{"compound": "Ag₃AuTe₂", "space_group": "R32", "method": "vdW-DF3-opt2", "volume [Å³ per atom]": 29, "measured": "Ag3AuTe2 (I4132): volume = 23.37 Å³/atom (diffraction)"}
{"compound": "MgYNS", "space_group": "P4/mmm", "method": "r²SCAN", "volume [Å³ per atom]": 16}